Simulation summary

According to RPBE, neutral antisite W on the Si sublattice in hexagonal WSiC2 (P63mc) (32 atoms per supercell) has a DOS within ~0.4 eV of E_F of 0.401 states/eV per atom.
According to DFT (LDA), a (110) film of SiS2 (about 10 Å thick, with O for the outermost S) has an E_vac − E_CBM of 4.35 eV.
According to HSE06@PBE, tetragonal CaSnF2I2 (P4mm) has a calculated min. direct gap of 2.999 eV.
At the DFT-PBE level, a (100)-oriented tetragonal HfNi2Si2 surface (I4/mmm) (t_film = 5.6 Å) shows a mean NN distance of 2.347 Å, a vertical distance between the film's topmost and bottommost nuclei of 4.193 Å and a smallest interatomic separation of 2.204 Å.
According to AM05, a (100)-oriented monoclinic Nb4Ta2C3 surface (C2/m) (t_film = 8.1 Å) (remark: doubtful: it includes the strain energy of another functional's geometry) has a surface energy per unit area of 3.88 J/m2.
At the DFT-PBEsol level, monoclinic Sn3Ge4Si3 (Cm) shows an a-axis length of 7.190 Å, a length of lattice vector b of 4.154 Å, a c-axis lattice parameter of 17.14 Å, a mass density of 4.789 g/cm³, a mean NN distance of 2.503 Å and a mean separation ⟨d⟩ between silicon and its 4 closest neighbors of 2.539 Å.
At the DFT-PBE level, Ta substituting for W (site 2 of 3) in W5Mo (Cmmm) (5% Ta) shows an a-axis length of 3.184 Å, a length of lattice vector b of 4.505 Å, a c-axis lattice parameter of 13.53 Å, an average distance from the impurity site to the 8 nearest atoms of 2.772 Å and a relative variation of the volume per atom of 0.418 %.
According to DFT-r2SCAN, tetragonal CaMnBi2 (P4/nmm) (remark: not the ground state) has a DOS within ~0.2 eV of E_F of 0.573 states/eV per atom, an electron spin polarization in an energy window around E_F of -29.94 % and a maximum atom-resolved spin moment of 4.032 μ_B. Measurements on it find an ordered moment of 3.73 μB (for Mn, at 10 K, by neutron diffraction, on a powder).
According to DFT-PBEsol, a (11-20)-oriented hexagonal TaNbC2 surface (P-6m2) (t_film = 7.6 Å) has a mean NN distance of 2.130 Å, a vertical distance between the film's topmost and bottommost nuclei of 5.937 Å and a smallest interatomic separation of 2.025 Å.
According to DFT-PBEsol, the (11-20) surface of Ga2PAs (P3m1) (3.9 Å film) has an E_vac − E_CBM of 3.84 eV.
According to DFT-HSE06, a (11-20)-oriented rhombohedral In2Ga3As4Sb surface (R3m) (t_film = 8.4 Å) has an E_vac − E_CBM of 3.62 eV.
At the DFT-HSE06 level, monoclinic Bi2Sc2S3Te3 (Cm) shows a calculated band gap E_g of 1.22 eV.